DFT results

r²SCAN gives C replacing O (5-fold site) in güggenite (Cu2MgO3) (8.33% C doping) a lattice constant a of 4.031 angstrom, a b-axis length of 9.347 angstrom, a cell parameter along the c axis of 3.215 angstrom, a mean dopant–neighbour distance over the 5 closest atoms of 2.028 angstrom and a per-atom volume change ΔV/V_0 of 1.336 %.
PBEsol predicts that FePt3 (space group P4/mmm) has an electronic density of states near the Fermi level (within about 0.4 eV) of 0.926 states/eV per atom and a largest single-site spin moment (m_max) of 3.301 μB. Experiment gives FePt3 (Pm-3m) an ordered moment of 3.3 μB (for Fe).
HSE06 gives orthorhombic Cu2MgS2SiTe2 (space group Pmn2_1) a calculated electronic band gap of 1.53 eV.
PET-OMat-S (machine-learned potential) predicts that Ru5PdGa6 (space group Immm) has a B_0 of 184 GPa.
optB88-vdW predicts that monoclinic GaPRb (space group C2/m) has a calculated maximum bandgap in the neighbourhood of the Fermi energy of 0.406 eV and a calculated E_LUMO − E_HOMO of 0.406 eV.
LDA predicts that cubic Ag3CrSe4 (space group P-43m) has an electronic density of states near the Fermi level (within about 0.4 eV) of 0.500 states/eV per atom, a spin polarization ratio near the Fermi energy of 53.04 % and a largest single-site spin moment (m_max) of 1.452 μB.
LDA gives Hf2Ti2Te5SSe2 (space group P1) (remark: doubtful: it includes the strain energy of another functional's geometry) a formation energy of -0.97 eV/atom.
HSEsol predicts that tetragonal Al3Co2Zn (space group P4/mmm) has a calculated electronic band gap of 0.00 eV.
OFR2 gives In3Al2PSb4 (space group R3m) (remark: doubtful: it includes the strain energy of another functional's geometry) a formation energy of -0.21 eV/atom.
PBEsol predicts that a neutral O vacancy (site 6 of 8) in Ag2Te3Mo3O16 (space group C2) (24-atom cell) has a calculated maximum bandgap in the neighbourhood of the Fermi energy of 1.067 eV and a calculated E_LUMO − E_HOMO of 0.222 eV. In the lab, undoped Ag2Te3Mo3O16 (C2) shows a band gap of 2.85 eV.
r²SCAN gives rhombohedral C2Hf3N5Ti4 (space group R3m) a lattice constant a of 3.120 angstrom and a cell parameter along the c axis of 53.13 angstrom.
HSE06 gives tetragonal As2BGa (space group I-42d) a calculated maximum bandgap in the neighbourhood of the Fermi energy of 1.489 eV and a calculated E_LUMO − E_HOMO of 1.489 eV.
r2SCAN+D4 gives a nanosheet of monoclinic CuO4S (space group P2_1/m) (2-layer stack) (remark: not the ground state; doubtful) an effective mass of electrons of 3.79 m_0.
HSEsol predicts that the (100) surface of V5Al3 (space group I-4m2) (3.7 Å film) has a calculated electronic band gap of 0.00 eV.
r2SCAN+SOC gives Cd replacing Al (14-fold site) in tetragonal Al3Ni2Pt (space group P4/mmm) (substitution level 1/12) an electronic density of states near the Fermi level (within about 0.4 eV) of 0.407 states/eV per atom.
PBEsol predicts that Zr replacing Pd in trigonal PdTe2 (space group P-3m1) (substitution level 1/9) has a cell parameter along the c axis of 5.176 angstrom, a mean dopant–neighbour distance over the 6 closest atoms of 2.869 angstrom and a per-atom volume change ΔV/V_0 of 1.581 %.
PBEsol gives orthorhombic Al3As2P (space group Imm2) a polycrystalline longitudinal sound velocity of 6.348 km s⁻¹, an aggregate shear-wave velocity V_S of 3.550 km s⁻¹ and a θ_D from elastic constants of 419.1 K.
r²SCAN predicts that a neutral Zn vacancy in monoclinic In2Mg5Zn (space group C2/m) (calculated in a cell of 32 atoms) has an electronic density of states near the Fermi level (within about 0.4 eV) of 0.359 states/eV per atom.
HSE06+D3(BJ) predicts that P substituting for Te (site 2 of 2) in InGa2TeSe2 (space group P3m1) (1 in 8) has a calculated maximum bandgap in the neighbourhood of the Fermi energy of 0.528 eV, a calculated E_LUMO − E_HOMO of 0.000 eV and a largest single-site spin moment (m_max) of 0.178 μB.
r²SCAN gives Hf replacing Zr in tetragonal C4NbZr4 (space group I4/m) (substitution level 1/16) an electronic density of states near the Fermi level (within about 0.4 eV) of 0.401 states/eV per atom.
optB88-vdW gives orthorhombic Ba3Br5PSr (space group Imm2) an effective mass of electrons of 0.48 m_0.
HSE06 gives RuIrCu3Al5 (space group Cm) a volume per atom of 14.2 Å³/atom.
SG4 gives a nanosheet of Bi2MgTe4 an electron affinity χ of 3.94 eV.
r²SCAN predicts that vanadium replacing Si in orthorhombic CuO3Si (space group Pmma) (substitution level 1/8) (remark: not the ground state; doubtful) has a calculated maximum bandgap in the neighbourhood of the Fermi energy of 0.744 eV and a calculated E_LUMO − E_HOMO of 0.395 eV. Experiment gives undoped CuO3Si (dehydrated dioptase, R-3) a band gap of 3.52 eV (powder, 300 K, UV-VIS reflectance).
PBEsol gives the orthorhombic AsBiSe(1 1 0) surface (space group Pnma) (t_film = 5.2 Å) a valence band maximum below the vacuum level of 4.23 eV.
HSE06 gives the triclinic Ag5In2Sn2(0 1 0) surface (space group P-1) (t_film = 15.2 Å) (remark: doubtful: it includes the strain energy of another functional's geometry) a surface formation energy of 0.50 J m⁻².
PBEsol gives the tetragonal Al4CoGd2Ge2(1 0 0) surface (space group I4/mmm) (t_film = 6.2 Å) a calculated electronic band gap of 0.00 eV.
PBEsol predicts that the tetragonal AlTa(0 0 1) surface (space group I4_1/amd) (t_film = 10.7 Å) has an electronic density of states near the Fermi level (within about 0.2 eV) of 0.574 states/eV per atom.
r²SCAN predicts that the hexagonal OZr(10-10) surface (t_film = 12.1 Å) has an electronic density of states near the Fermi level (within about 0.2 eV) of 0.469 states/eV per atom.
r²SCAN gives cubic As3Sc4Se (space group Pm-3m) a lattice constant a of 5.466 angstrom, a calculated density of 4.918 g/cm³, a mean nearest-neighbour (NN) spacing of 2.733 angstrom and a mean As–neighbor distance (6 nearest neighbors) of 2.733 angstrom.
r²SCAN predicts that HfZrN2 (space group Pmmn) has a formation energy of -1.89 eV/atom.
MACE-MPA-0 (machine-learned potential) predicts that the orthorhombic BTi(1 1 0) surface (space group Pnma) (t_film = 4.1 Å) has a surface formation energy of 3.18 J m⁻².